Computed values

GGA-PBE gives PtHg4 (space group Im-3m) (remark: doubtful: it includes the strain energy of another functional's geometry) a formation energy of -0.13 eV per atom. Measurements on PtHg4 (Im-3m) find a formation enthalpy of -82 kJ/mol (quoted).
DFT-LDA gives CoSb6Se2 (space group #189) (lattice fixed to that of CoSb6Te2) a mean distance to the nearest neighbour of 2.877 Å and a mean distance from the Se site to its 9 nearest neighbours of 3.298 Å.